{"formula": "vacancy-ordered double perovskite cesium tellurium bromide", "sg": "Fm-3m", "xc": "r²SCAN", "volume per atom [Å^3/atom]": 38, "expt.": "volume 35.85 Å³/atom (diffraction)"}
{"formula": "tetragonal scheelite BVO", "sg": "I41/a", "case": "biaxial ε∥ = -1.5%, (110) plane", "xc": "GGA-PBEsol", "volume per atom [Å^3/atom]": 12, "expt.": "unstrained BiVO4 (Pbcn): volume 13.46 Å³/atom (diffraction)"}
{"formula": "Pd2AlGa", "sg": "P4/mmm", "xc": "PET-OMat-S (machine-learned potential)", "volume per atom [Å^3/atom]": 15}
{"formula": "SnZrI6", "sg": "R-3", "xc": "r²SCAN", "volume per atom [Å^3/atom]": 41}
{"formula": "Sn2GeSi", "sg": "Pmm2", "case": "0.5 GPa", "xc": "PET-OMat-S (machine-learned potential)", "volume per atom [Å^3/atom]": 29}
{"formula": "chalcopyrite silver indium selenide", "sg": "I-42d", "case": "biaxial ε∥ = +1%, (110) plane", "xc": "PET-OMat-S (machine-learned potential)", "volume per atom [Å^3/atom]": 29, "expt.": "unstrained AgInSe2 (I-42d): volume 27.27 Å³/atom (diffraction)"}
{"formula": "SrPb2O2I2", "sg": "C2/m", "case": "biaxial ε∥ = +2%, (001) plane", "xc": "rVV10", "volume per atom [Å^3/atom]": 30}
{"formula": "BS", "sg": "P-3m1", "xc": "DFT-LDA", "volume per atom [Å^3/atom]": 14}
{"formula": "MgIr3", "sg": "Imm2", "case": "biaxial ε∥ = -0.75%, (001) plane", "xc": "GGA-PBEsol", "volume per atom [Å^3/atom]": 14}
{"formula": "KAg2YCl6", "sg": "R-3", "xc": "r²SCAN+SOC", "volume per atom [Å^3/atom]": 30}
{"formula": "PdO2", "sg": "R-3m", "xc": "r²SCAN+D3(BJ)", "volume per atom [Å^3/atom]": 12}
{"formula": "In2Ga3P3As2", "sg": "R3m", "xc": "AM05", "volume per atom [Å^3/atom]": 23}
{"formula": "Mg3PbSe4", "sg": "I-42m", "xc": "DFT-LDA", "volume per atom [Å^3/atom]": 28}
{"formula": "MgRh5", "sg": "R32", "xc": "PET-OMAD-S (machine-learned potential)", "volume per atom [Å^3/atom]": 14}
{"formula": "GaSnSe3", "sg": "P-31m", "case": "biaxial ε∥ = +1.5%, (0001) plane", "xc": "r²SCAN+D3(BJ)", "volume per atom [Å^3/atom]": 26}
{"formula": "Cs2KCoH6", "sg": "Fm-3m", "xc": "r²SCAN", "volume per atom [Å^3/atom]": 16}
{"formula": "BeCd3Te4", "sg": "Pmm2", "xc": "GGA-PBEsol", "volume per atom [Å^3/atom]": 31}
{"formula": "Sr2IrNi", "sg": "R3m", "xc": "r²SCAN+D3(BJ)", "volume per atom [Å^3/atom]": 30}
{"formula": "Ta2CAs", "sg": "R3m", "xc": "rVV10", "volume per atom [Å^3/atom]": 15}
{"formula": "CsBrF6", "sg": "R-3m", "xc": "HSE", "volume per atom [Å^3/atom]": 19, "expt.": "CsBrF6 (R-3): volume 17.48 Å³/atom (diffraction)"}
{"formula": "CsSrH2F", "sg": "P4/mmm", "xc": "DFT-LDA", "volume per atom [Å^3/atom]": 21}
{"formula": "In2AlGaTe4", "sg": "I-42m", "xc": "r²SCAN", "volume per atom [Å^3/atom]": 31}
{"formula": "YNbGa", "sg": "P4/nmm", "xc": "PET-MAD-S 1.6 (machine-learned potential)", "volume per atom [Å^3/atom]": 22}
{"formula": "AlGa", "sg": "P-6m2", "xc": "SevenNet-l3i5 (machine-learned potential)", "volume per atom [Å^3/atom]": 18}
{"formula": "AuSn2", "sg": "C2/m", "xc": "mBEEF", "remark": "doubtful: it relaxed to a cell whose proportions differ from the given one's by over 8%", "volume per atom [Å^3/atom]": 23, "expt.": "AuSn2 (Pbca): volume 23.72 Å³/atom (diffraction)"}
{"formula": "TaNbW2B2", "sg": "Pm", "xc": "GGA-PBEsol", "volume per atom [Å^3/atom]": 13}
{"formula": "AgPb2Br5", "sg": "C2/c", "xc": "r²SCAN", "volume per atom [Å^3/atom]": 30, "expt.": "volume 29.22 Å³/atom (diffraction)"}
{"formula": "BeZnTe2", "sg": "P-4m2", "case": "-0.75% uniaxial strain along [001]", "xc": "GGA-PBEsol", "volume per atom [Å^3/atom]": 25}
{"formula": "CsNO3 (cesium nitrate)", "sg": "R32", "xc": "DFT-LDA", "volume per atom [Å^3/atom]": 21, "expt.": "CsNO3 (P31): volume 18.00 Å³/atom (diffraction)"}
{"formula": "B19 TiPt", "xc": "HSE", "volume per atom [Å^3/atom]": 15, "expt.": "TiPt (Pm-3m): volume 16.26 Å³/atom (diffraction)"}
{"formula": "BaGa2S2Se2", "sg": "Cccm", "xc": "PET-OMAD-S (machine-learned potential)", "volume per atom [Å^3/atom]": 27}
{"formula": "WTaC2", "sg": "Pmm2", "xc": "MACE-MPA-0 (machine-learned potential)", "volume per atom [Å^3/atom]": 11}